Simulation summary

Compound & Symmetry & Case & Functional & Remark & Result & experiment \\
\hline
simple cubic germanium & - & - & r2SCAN meta-GGA & - & density of states within about 0.2 eV of the Fermi energy 0.442 states/eV per atom; ⟨v$_F$⟩ 14.61 10⁵ m/s; modulus of rigidity (Hill average) 29.87 GPa; aggregate Young's modulus Y (VRH) 79.66 GPa; elastic stiffness c11 164.2 GPa; elastic stiffness c12 37.39 GPa & Ge (Fd-3m): shear modulus = 54.8 GPa, Young's modulus = 138 GPa \\
PbHfNSb & P3m1 & - & LAK & - & density of states within about 0.2 eV of the Fermi energy 0.398 states/eV per atom; ⟨v$_F$⟩ 8.725 10⁵ m/s & - \\
SnBi$_2$P$_2$I$_2$ & R3m & pressurized to 6 GPa & r2SCAN meta-GGA & - & density of states within about 0.2 eV of the Fermi energy 0.435 states/eV per atom & - \\
ThCr2B6 & Immm & - & r2SCAN meta-GGA & - & density of states within about 0.2 eV of the Fermi energy 0.317 states/eV per atom & - \\
Sr2In3As3 & P4mm & on the lattice of Ca2In3As3 & DFT (PBEsol) & doubtful & density of states within about 0.2 eV of the Fermi energy 0.259 states/eV per atom & - \\
Ge7C & P3m1 & -1.6% biaxial strain in the (0001) plane & DFT (PBE) & doubtful: the k-mesh, or the interpolation on it, may be too coarse & density of states within about 0.2 eV of the Fermi energy 0.094 states/eV per atom & - \\
Pt$_4$GeSi$_3$ & Pm & - & WC & - & density of states within about 0.2 eV of the Fermi energy 0.231 states/eV per atom & - \\
Mn$_6$InSnC$_2$ & P4/mmm & - & LDA (VWN) & - & density of states within about 0.2 eV of the Fermi energy 0.808 states/eV per atom; spin polarisation in the vicinity of the Fermi level -40.26 %; highest spin moment of any atom 1.157 Bohr magnetons & - \\
TiZr$_2$TaSi$_4$ & Pmm2 & [010] axis strained uniaxially by +2.4% & RPBE & - & density of states within about 0.2 eV of the Fermi energy 0.529 states/eV per atom & - \\
TaVS$_5$ & Pm & pressurized to 3 GPa & r2SCAN meta-GGA & - & density of states within about 0.2 eV of the Fermi energy 0.327 states/eV per atom & - \\
Nb$_2$WMoS$_6$Se$_2$ & - & sheet & DFT (PBEsol) & - & density of states within about 0.2 eV of the Fermi energy 0.546 states/eV per atom & - \\
RuNiAl$_2$ & P4/mmm & - & DFT (PBE) & - & density of states within about 0.2 eV of the Fermi energy 0.351 states/eV per atom; ⟨v$_F$⟩ 5.280 10⁵ m/s & - \\
Zr2CSn MAX phase & P63/mmc & -0.75% biaxial strain in the (0001) plane & r2SCAN meta-GGA & - & density of states within about 0.2 eV of the Fermi energy 0.390 states/eV per atom; energy difference ΔE with respect to the unstrained lattice 1.655 meV per atom; half-trace of the in-plane stress tensor (compression negative) -1.823 GPa & - \\
InAlTe2 & R-3m & -1.2% uniaxial strain along [11-20] & DFT (PBE) & - & density of states within about 0.2 eV of the Fermi energy 0.179 states/eV per atom; ⟨v$_F$⟩ 6.825 10⁵ m/s; energy difference ΔE with respect to the unstrained lattice 0.537 meV per atom; uniaxial normal stress (compression negative) -0.531 GPa & - \\
NaLiSn4As4 & P2/m & +1.6% biaxial strain in the (001) plane & PBE+D3 & - & density of states within about 0.2 eV of the Fermi energy 0.331 states/eV per atom & - \\
AlB2-type niobium diboride & P6/mmm & - & DFT (PBEsol) & - & density of states within about 0.2 eV of the Fermi energy 0.338 states/eV per atom; ⟨v$_F$⟩ 8.254 10⁵ m/s & - \\
PdNi$_3$Ge$_2$Si$_2$ & Pm & biaxially strained by -1% in the (001) plane & DFT (PBE) & - & density of states within about 0.2 eV of the Fermi energy 0.330 states/eV per atom; energy difference ΔE with respect to the unstrained lattice 1.642 meV per atom; half-trace of the in-plane stress tensor (compression negative) -1.909 GPa & - \\
Si$_2$GeSn & R3m & [0001] axis strained uniaxially by -1% & DFT (PBEsol) & - & density of states within about 0.2 eV of the Fermi energy 0.056 states/eV per atom & - \\
bismuth chromite (BiCrO$_3$) & P4mm & - & DFT-LDA & not the ground state; doubtful & density of states within about 0.2 eV of the Fermi energy 0.105 states/eV per atom; spin polarisation in the vicinity of the Fermi level 81.38 % & - \\
Zr$_2$SSe$_3$ & P3m1 & - & PBE+D3(BJ) & doubtful & density of states within about 0.2 eV of the Fermi energy 0.208 states/eV per atom & - \\
TiMoS2Se2 & P3m1 & +1.5% biaxial strain in the (0001) plane & rVV10 & doubtful & density of states within about 0.2 eV of the Fermi energy 0.221 states/eV per atom & - \\
LiGa2 & Fm-3m & on the lattice of AuGa2 & RPBE & - & density of states within about 0.2 eV of the Fermi energy 0.455 states/eV per atom; ⟨v$_F$⟩ 10.81 10⁵ m/s & - \\
Sr$_2$FeOsO$_6$ & Fm$\bar{3}$m & - & DFT (PBE) & doubtful & density of states within about 0.2 eV of the Fermi energy 0.557 states/eV per atom & - \\
SbGa$_3$PAs$_3$ & Pm & - & rSCAN & - & density of states within about 0.2 eV of the Fermi energy 0.132 states/eV per atom & - \\
SnPbGe$_2$ & P$\bar{4}$m2 & - & WC & - & density of states within about 0.2 eV of the Fermi energy 0.116 states/eV per atom & - \\
2H-elemental silver & - & - & DFT (PBE) & - & density of states within about 0.2 eV of the Fermi energy 0.293 states/eV per atom; ⟨v$_F$⟩ 12.65 10⁵ m/s; modulus of rigidity (Hill average) 27.84 GPa; aggregate Young's modulus Y (VRH) 75.69 GPa; elastic stiffness c11 126.6 GPa; elastic stiffness c12 77.16 GPa & Ag (Fm-3m): Young's modulus = 75 GPa (293 K); Ag (fcc, Fm-3m): shear modulus = 30.3 GPa \\
MnPdPtNi & Pmmm & constrained to the MnCoPtNi lattice & DFT (PBE) & doubtful & density of states within about 0.2 eV of the Fermi energy 0.904 states/eV per atom; spin polarisation in the vicinity of the Fermi level 10.30 % & - \\
Pt$_3$Zn$_3$Ga$_2$ & Pmm2 & - & DFT (PBEsol) & - & density of states within about 0.2 eV of the Fermi energy 0.319 states/eV per atom & - \\
L10 iron palladium & P4/mmm & pressurized to 7.5 GPa & DFT (PBEsol) & - & density of states within about 0.2 eV of the Fermi energy 0.589 states/eV per atom; ⟨v$_F$⟩ 4.839 10⁵ m/s; spin polarisation in the vicinity of the Fermi level -56.49 %; highest spin moment of any atom 2.822 Bohr magnetons & FePd (P4/mmm) at ambient pressure: ordered moment = 3.01 μB (for Fe, extrapolated from room temperature to 0 K, by neutron diffraction) \\
epsilon-Ag3Sn & Pmmn & - & r2SCAN+rVV10 & - & density of states within about 0.2 eV of the Fermi energy 0.244 states/eV per atom & - \\
AuCuAl$_4$ & I422 & [001] axis strained uniaxially by +1% & DFT (PBE) & - & density of states within about 0.2 eV of the Fermi energy 0.346 states/eV per atom & - \\
PtCo$_3$GeSi$_3$ & Pm & - & DFT (PBE) & doubtful & density of states within about 0.2 eV of the Fermi energy 0.330 states/eV per atom & - \\